Crystal & Space group & System & Method & Result & experiment \\
\hline
orthorhombic Lu2W3O12 & - & compare: mixture & DFT-PBEsol & V_PBEsol 20.27 Å^3/atom; E_form at the PBEsol level -2.661 eV atom⁻¹ & - \\
Ta7Co6 mu phase & - & compare: mixture & DFT-PBEsol & V_PBEsol 13.85 Å^3/atom; E_form at the PBEsol level -0.289 eV atom⁻¹; maximum atomic moment m_max at the PBEsol level 0.00 μ_B & - \\
ScAu2In & Fm-3m & compare: mixture & DFT-PBEsol & V_PBEsol 18.68 Å^3/atom; E_form at the PBEsol level -0.666 eV atom⁻¹ & volume = 18.73 Å³/atom (diffraction) \\
Pd3Se4 & Fd-3m & compare: mixture & DFT-PBEsol & V_PBEsol 20.39 Å^3/atom; E_form at the PBEsol level -0.313 eV atom⁻¹ & - \\
PbTe3 & P4/mmm & compare: mixture & DFT-PBEsol & V_PBEsol 32.37 Å^3/atom; E_form at the PBEsol level -0.144 eV atom⁻¹ & - \\
Lu7Nb8VC16 & P-1 & compare: mixture & DFT-PBEsol & V_PBEsol 11.90 Å^3/atom; E_form at the PBEsol level -0.571 eV atom⁻¹ & - \\
IrGa4Al & I4/mcm & compare: elements & DFT-PBEsol & V_PBEsol 16.41 Å^3/atom; E_form at the PBEsol level -0.334 eV atom⁻¹ & - \\
Ag7Sn3 & P21/m & compare: elements & DFT-PBEsol & V_PBEsol 18.69 Å^3/atom; E_form at the PBEsol level -0.022 eV atom⁻¹ & - \\
Nb3WSe8 & Cm & compare: mixture & DFT-PBEsol & V_PBEsol 20.94 Å^3/atom; E_form at the PBEsol level -0.812 eV atom⁻¹; maximum atomic moment m_max at the PBEsol level 0.00 μ_B & - \\
Ni3Si2 & Cmcm & compare: mixture & DFT-PBEsol & V_PBEsol 11.08 Å^3/atom; E_form at the PBEsol level -0.608 eV atom⁻¹ & Ni3Si2 (Cmc21): formation enthalpy = -232.3 kJ/mol (298 K) \\
TaGe2 & P6222 & compare: mixture & DFT-PBEsol & V_PBEsol 15.81 Å^3/atom; E_form at the PBEsol level -0.322 eV atom⁻¹ & volume = 15.79 Å³/atom (diffraction) \\